First-principles data

HSE06@PBE gives trigonal Ge₂Ga₂O₅ in P3̄m1 a calculated E_gap of 1.46 eV. MACE-MPA-0 (machine-learned potential) predicts that Y-123 (YBa₂Cu₃O₇) has a formation energy per atom of -1.95 eV atom⁻¹. When it is measured, the formation enthalpy is -2660 kJ/mol (solution calorimetry). PBEsol gives delta-WN in P6̄m2 an elastic tensor component C13 of 283.8 GPa, an elastic tensor component C33 of 752.6 GPa and an elastic tensor component C44 of 127.6 GPa. PBE gives AuCu3Sn4 in C2/m (+1.6% biaxial strain in the (001) plane) an electronic density of states near the Fermi level (within about 0.2 eV) of 0.351 states/eV per atom, an E_strain of 4.121 meV atom⁻¹ and an average in-plane stress (σxx + σyy)/2 (tensile > 0) of 1.853 GPa. LDA predicts that Sb in Pm-3m (at 1 GPa) has a mean Fermi velocity ⟨vF⟩ of 16.00 10⁵ m/s. r2SCAN gives orthorhombic ScGaNb₂O₈ in C222 (remark: doubtful) a harmonic mean of the directional hole effective masses of 5.844 m0. HSE06 predicts that cubic Rb₂CuInF₆ in Fm3̄m has a calculated minimum direct band gap of 1.605 eV. PBE gives cubic K₈SeS₃ in Pm3̄m (remark: without LO-TO splitting) a top zone-centre optical mode of 170 cm-1. r2SCAN predicts that wurtzite BP (external pressure of 10 GPa) has a total (electronic + ionic) dielectric constant of 8.8. As measured, BP (F-43m) at ambient pressure has a static permittivity of 11. PBE predicts that orthorhombic MoPt₂ in Immm (+1.2% biaxial strain parallel to (001)) has a first-shell Pt bond distance (max.) of 2.839 Å and a lattice strain Δd/d0 of the (001) planes of -0.760 %. r2SCAN gives trigonal Al₂NP in P3m1 ((0001) in-plane biaxial strain of -4.5%, no out-of-plane cell relaxation) an E_strain of 60.35 meV atom⁻¹ and an average in-plane stress (σxx + σyy)/2 (tensile > 0) of -15.70 GPa. PBE predicts that orthorhombic Ge₄Si in Imma (-0.75% biaxial strain parallel to (010)) has an average in-plane stress (σxx + σyy)/2 (tensile > 0) of -1.207 GPa. TPSS predicts that tetragonal Y₂O₃ in P4̄2₁c (+0.8% biaxial strain parallel to (110)) (remark: doubtful) has a harmonic mean of the directional hole effective masses of 2.982 m0. PBE+D3(BJ) predicts that Mo4S3Se3Te2 in P3m1 has a formation energy per atom of -0.67 eV atom⁻¹. r2SCAN+D3(BJ) gives LaYAl2O6 in Imm2 an average ε∞ of 4.150 and a long-wavelength index of refraction (isotropic average) of 2.037. rev-vdW-DF2 gives trigonal WVSeTe₃ in P3m1 (+1.2% biaxial strain parallel to (0001)) a unit cell dimension a of 3.528 Å, a lattice parameter c of 13.59 Å, a calculated density of 7.895 g/cm3, a mean NN distance of 2.665 Å, a shortest bond length from Se to its first coordination sphere of 2.582 Å and a first-shell Se bond distance (max.) of 2.582 Å.